Simulation summary

C12 In1 N24 Na23 (space group Cm) by r²SCAN → formation energy -0.5 eV/atom
O7 Sn1 Ti1 W1 (space group P2_1/c) by r²SCAN+rVV10 → formation energy -2.5 eV/atom
H2 O2 Pt1 S2 Sr2 (space group P2_1/c) by r²SCAN → formation energy -1.7 eV/atom
B4 Mo1 W1 (space group P-6m2), treated as non-magnetic by r²SCAN → formation energy -0.4 eV/atom
Ba8 Bi2 O11 (space group P-1) by r²SCAN → formation energy -2.4 eV/atom
Si8 Ta1 W3 (space group P4/mmm) by r²SCAN → formation energy -0.3 eV/atom
La1 N10 Ta3 Ti3 (space group Amm2) by r²SCAN → formation energy -1.4 eV/atom
Sr4Zn3Al2Si18 (space group P23), no spin by r²SCAN → formation energy -0.2 eV/atom
F35 Li6 Nb5 O1 W1 (space group P1) by optB86b-vdW → formation energy -3.1 eV/atom
Ag1 O10 S3 (space group C2/c) by r²SCAN → formation energy -1.1 eV/atom
Cs3 S4 Se1 (space group P-1) by r²SCAN+rVV10 → formation energy -0.9 eV/atom
Ge1 In4 S8 (space group F-43m) by r²SCAN → formation energy -0.6 eV/atom
B3 Bi2 Br3 (space group I4/mcm) by r²SCAN+rVV10 → formation energy -0.4 eV/atom
S4 Te2 W3 (space group C2) by r²SCAN+rVV10 → formation energy -0.6 eV/atom
Fe1 Sb1 Ti1 (space group P4/nmm) by r²SCAN → formation energy -0.3 eV/atom
B1 gallium nitride by LDA → formation energy -0.3 eV/atom [observed: GaN (P63mc): formation enthalpy -160 kJ/mol (298 K, thermochemical tables)]
Ca4Zr3W4C8 (space group C2/m) by r²SCAN → formation energy -0.2 eV/atom
BiInWO6 (space group Pca21) by r²SCAN+rVV10 → formation energy -2.0 eV/atom
Co2 Cu12 Te13 (space group P1) by r²SCAN → formation energy 0.0 eV/atom
Ba6 Bi1 Mg2 (space group P-62m) by r²SCAN+rVV10 → formation energy -0.3 eV/atom
B1 Pt2 (space group Cmcm) by r²SCAN+rVV10 → formation energy -0.2 eV/atom
Ag1 Al1 Te4 Zn2 (space group Pmn2_1) by r²SCAN → formation energy -0.5 eV/atom
PrNi9Si2 (space group I41/amd) by r²SCAN → formation energy -0.4 eV/atom
TiSi5O12 (space group C2) by r²SCAN → formation energy -3.0 eV/atom
Hg1 In6 Te4 (space group P-1) by r²SCAN+rVV10 → formation energy -0.2 eV/atom
K4(SO4)Te (space group Pmc21) by HSE06 → formation energy -1.7 eV/atom
Zr3InC2 MAX phase by r²SCAN → formation energy -0.9 eV/atom
CaHgTe2 (space group Pa-3) by r²SCAN+rVV10 → formation energy -0.9 eV/atom
chalcopyrite copper gallium diselenide by r²SCAN → formation energy -0.6 eV/atom [observed: formation enthalpy -316.6 kJ/mol]
O8 Ta2 W1 (space group Cmmm) by r²SCAN → formation energy -2.8 eV/atom
Co2 Y1 Zr1 (space group Amm2) by PBEsol → formation energy -0.2 eV/atom
ZnTe (zinc telluride) (space group P6_3mc) by r²SCAN+rVV10 → formation energy -0.5 eV/atom [observed: ZnTe (F-43m): formation enthalpy -117.6 kJ/mol]